| Compound | Symmetry | Case | Theory | Result | expt. |
|---|---|---|---|---|---|
| wurtzite AlAs | P63mc | under an applied pressure of 2 GPa | GAM | V/N 23 Å3/atom | AlAs (F-43m) at ambient pressure: volume = 22.67 Å³/atom (diffraction) |
| Mo4HfSe9Te | P3m1 | - | r2SCAN+rVV10 | wavenumber of the lowest-lying optical phonon at the Brillouin zone centre (negative if imaginary) 14.27 cm-1 | - |